Simulation summary

| Formula | Space group | Case | experimental value | Theory | Remark | Result |
|---|---|---|---|---|---|---|
| Mg5ZnO6 | P31m, #157 | - | - | DFT-PBEsol | - | lattice constant a 5.680 Å; lattice constant c 5.091 Å; density 3.302 g/cm³; mean distance to the nearest neighbour 1.971 Å; shortest distance from Zn to its first shell of neighbours 1.984 Å; longest distance from Zn to its first shell of neighbours 1.996 Å |
| Ni2InSb | Pmn21, #31 | uniaxially strained by -3% along [010] | - | DFT-PBEsol | - | density of states within about 0.2 eV of the Fermi level 0.323 states/eV per atom; energy relative to the unstrained cell 2.203 meV/atom; uniaxial stress, positive in tension -0.956 GPa |
| NaYZr2O6 | Pmm2, #25 | - | - | SevenNet-l3i5 (machine-learned potential) | - | bulk modulus 84 GPa |
| diamond cubic Si | Fd-3m | - | highest zone-centre phonon = 523 cm⁻¹ (298 K, Raman scattering) | rSCAN | without LO-TO splitting | highest zone-center phonon frequency 518 cm⁻¹ |
| Ti3Mo3SiGe2 | P-62m, #189 | - | - | revPBE | - | computed band gap 0.0 eV |
| wurtzite GaN | - | - | band gap = 3.4 eV (wurtzite, at Γ) | HSEsol | - | computed band gap 2.9 eV |
| LiInSnSb2 | P-4m2, #115 | - | - | DFT-PBE | - | volume 34 Å³ per atom |
| Y3TlZnP4 | P-43m, #215 | - | - | DFT-PBE | - | volume 30 Å³ per atom |
| InAlPBr | P4mm, #99 | - | - | DFT (LDA) | - | computed band gap 0.0 eV |
| Cs3Bi | Fm-3m, #225 | - | - | PET-OMat-S (machine-learned potential) | - | volume 54 Å³ per atom |
| SnGe6Si | Cm, #8 | - | - | DFT (LDA) | - | volume 24 Å³ per atom |
| Au3InPd4 | P-3m1, #164 | - | - | LAK | - | density of states within about 0.4 eV of the Fermi level 0.493 states/eV per atom |
| LaCuS2 | P21/c | +2% uniaxial strain along [010] | unstrained LaCuS2 (P21/c): volume = 20.70 Å³/atom (diffraction) | SevenNet-0 (machine-learned potential) | - | volume 21 Å³ per atom |
| Zn2SSe | P3m1 | -1% biaxial strain in the (0001) plane | - | Stillinger-Weber (force field) | - | energy relative to the unstrained cell 1.832 meV/atom; mean in-plane stress, positive in tension -1.401 GPa |
| Ba2SnTiO6 | P4/mmm, #123 | uniaxially strained by +3% along [100] | - | WC | - | computed smallest direct gap 1.756 eV |
| InScO3 | P3m1, #156 | - | - | DFT-PBEsol | - | static dielectric constant 24 |